We ran HSE06 hybrid DFT on CdZnCaSO6 (R3, No. 146) and found that its density is 5.375 g/cm³, its mean distance to the nearest neighbour is 1.821 Å, its lattice constant a is 5.344 Å, its lattice constant c is 12.96 Å and its mean distance from the S site to its 6 nearest neighbours is 1.671 Å.
When La4GePTe2 (Imma, No. 74) (62% unlike-species pairs, Imma ordering) is calculated with r2SCAN meta-GGA, the density is 5.979 g/cm³, the mean distance to the nearest neighbour is 3.097 Å, the lattice constant a is 8.901 Å, the lattice constant b is 12.68 Å and the lattice constant c is 9.001 Å.
When MgPbIn2Cl6 (R-3, No. 148) is calculated with r2SCAN meta-GGA, the density is 3.889 g/cm³, the mean distance to the nearest neighbour is 2.674 Å, the lattice constant a is 7.612 Å, the lattice constant c is 17.20 Å and the mean distance from the Mg site to its 6 nearest neighbours is 2.501 Å.
When full-Heusler SnNi2Hf (Fm-3m, No. 225) is calculated with r2SCAN meta-GGA, the density is 11.40 g/cm³, the mean distance to the nearest neighbour is 2.696 Å, the lattice constant a is 6.227 Å and the mean distance from the Hf site to its 8 nearest neighbours is 2.696 Å. Experimentally, SnNi2Hf (Fm-3m) has a density of 11.35 g/cm³ (AlCu2Mn type, powder, X-ray density) and a = 6.24 Å (diffraction).
When Ga5RhU (P4/mmm, No. 123) is calculated with DFT (PBEsol), the density is 9.435 g/cm³, the mean distance to the nearest neighbour is 2.635 Å, the lattice constant a is 4.261 Å, the lattice constant c is 6.683 Å and the mean distance from the Rh site to its 8 nearest neighbours is 2.524 Å. In the lab, Ga5RhU (P4/mmm) shows a = 4.299, c = 6.8 Å (HoGa5Co type).
When Ni2VTi2Zr3 (C2, No. 5) is calculated with r2SCAN meta-GGA, the density is 6.669 g/cm³, the mean distance to the nearest neighbour is 2.591 Å, the lattice constant a is 7.302 Å, the lattice constant b is 7.270 Å, the lattice constant c is 5.046 Å and the β of the conventional cell is 91.69 °.
We ran DFT (PBEsol) on Bi2LuY (P4/mmm, No. 123) and found that its density is 9.558 g/cm³, its mean distance to the nearest neighbour is 3.093 Å, its lattice constant a is 4.376 Å, its lattice constant c is 6.186 Å and its mean distance from the Lu site to its 6 nearest neighbours is 3.094 Å.
We ran DFT (PBEsol) on ZrSi3O8 (Cmmm, No. 65) and found that its density is 4.638 g/cm³, its mean distance to the nearest neighbour is 1.815 Å, its lattice constant a is 6.024 Å, its lattice constant b is 6.300 Å, its lattice constant c is 5.726 Å and its mean distance from the Zr site to its 6 nearest neighbours is 2.036 Å.
When Fe5RhNi2 (I4/mmm) is calculated with DFT (PBEsol), the density is 9.128 g/cm³, the mean distance to the nearest neighbour is 2.522 Å, the lattice constant a is 5.050 Å, the lattice constant c is 7.127 Å and the mean distance from the Ni site to its 12 nearest neighbours is 2.523 Å.
We ran DFT (PBEsol) on BiSnTl (R3m, No. 160) and found that its density is 8.833 g/cm³, its mean distance to the nearest neighbour is 3.098 Å, its lattice constant a is 4.364 Å, its lattice constant c is 18.19 Å and its mean distance from the Tl site to its 6 nearest neighbours is 3.363 Å.
We ran DFT (PBEsol) on Au2GeSe3 (P31m, No. 157) and found that its density is 7.647 g/cm³, its mean distance to the nearest neighbour is 2.498 Å, its lattice constant a is 7.248 Å, its lattice constant c is 6.716 Å and its shortest distance from Au to another atom is 2.486 Å.
When PtCoW2Si2 (R-3m, No. 166) is calculated with r2SCAN meta-GGA, the density is 11.67 g/cm³, the mean distance to the nearest neighbour is 2.438 Å, the lattice constant a is 4.220 Å, the lattice constant c is 18.75 Å and the mean distance from the Pt site to its 8 nearest neighbours is 2.530 Å.
We ran r²SCAN+rVV10 on MoVTi2Se8 (Cm, No. 8) and found that its density is 5.692 g/cm³, its mean distance to the nearest neighbour is 2.523 Å, its lattice constant a is 26.04 Å, its lattice constant b is 3.389 Å, its lattice constant c is 5.935 Å and its β of the conventional cell is 103.1 °.
When Fe3Re5 (Cmmm, No. 65) is calculated with DFT (PBEsol), the density is 17.68 g/cm³, the mean distance to the nearest neighbour is 2.565 Å, the lattice constant a is 7.392 Å, the lattice constant b is 7.507 Å, the lattice constant c is 3.720 Å and the mean distance from the Re site to its 12 nearest neighbours is 2.641 Å.
We ran DFT (PBEsol) on CuZr3As (Cmcm, No. 63) and found that its density is 6.929 g/cm³, its mean distance to the nearest neighbour is 2.619 Å, its lattice constant a is 3.856 Å, its lattice constant b is 10.46 Å, its lattice constant c is 9.800 Å and its mean distance from the As site to its 6 nearest neighbours is 2.611 Å.
We ran r²SCAN+D3(BJ) on PS (P-3m1, No. 164) and found that its density is 2.847 g/cm³, its mean distance to the nearest neighbour is 2.377 Å, its lattice constant a is 3.404 Å, its lattice constant c is 21.99 Å and its mean distance from the P site to its first shell of neighbours is 2.412 Å. In experiments on PS (α, C2/c), the density is 2.22 g/cm³.
We ran r2SCAN meta-GGA on Ta2W3 (R-3m) and found that its density is 18.25 g/cm³, its mean distance to the nearest neighbour is 2.771 Å, its lattice constant a is 4.547 Å, its lattice constant c is 13.93 Å and its mean distance from the Ta site to its 8 nearest neighbours is 2.788 Å.
We ran r2SCAN meta-GGA on Pt2Nb5 (I4/mmm, No. 139) and found that its density is 11.68 g/cm³, its mean distance to the nearest neighbour is 2.765 Å, its lattice constant a is 3.345 Å, its lattice constant c is 21.72 Å and its mean distance from the Pt site to its 14 nearest neighbours is 2.975 Å.
We ran r2SCAN meta-GGA on GaRe2Ta (P4/mmm, No. 123) and found that its density is 16.95 g/cm³, its mean distance to the nearest neighbour is 2.708 Å, its lattice constant a is 4.342 Å, its lattice constant c is 3.239 Å and its mean distance from the Re site to its 14 nearest neighbours is 2.887 Å.
We ran r2SCAN meta-GGA on Au2Yb (Fd-3m, No. 227) and found that its density is 15.39 g/cm³, its mean distance to the nearest neighbour is 2.946 Å, its lattice constant a is 7.880 Å and its mean distance from the Au site to its 6 nearest neighbours is 2.786 Å.
We ran HSE06 hybrid DFT on ZnPb3Se4 (R-3m, No. 166) and found that its density is 7.858 g/cm³, its mean distance to the nearest neighbour is 2.946 Å, its lattice constant a is 4.201 Å, its lattice constant c is 41.60 Å and its mean distance from the Zn site to its 6 nearest neighbours is 2.781 Å.
We ran r2SCAN meta-GGA on YFeCo (Imma) and found that its density is 7.008 g/cm³, its mean distance to the nearest neighbour is 2.674 Å, its lattice constant a is 5.229 Å, its lattice constant b is 5.259 Å, its lattice constant c is 7.019 Å and its mean distance from the Y site to its 16 nearest neighbours is 3.054 Å.
We ran rev-vdW-DF2 on Ge2Se3 (R-3, No. 148) and found that its density is 5.374 g/cm³, its mean distance to the nearest neighbour is 2.649 Å, its lattice constant a is 6.680 Å, its lattice constant c is 18.33 Å and its mean distance from the Se site to its 3 nearest neighbours is 2.672 Å.
When HgBe4SSe4 (R3m) is calculated with HSE06 hybrid DFT, the density is 5.238 g/cm³, the mean distance to the nearest neighbour is 2.224 Å, the lattice constant a is 3.706 Å, the lattice constant c is 46.75 Å and the mean distance from the Be site to its 4 nearest neighbours is 2.234 Å.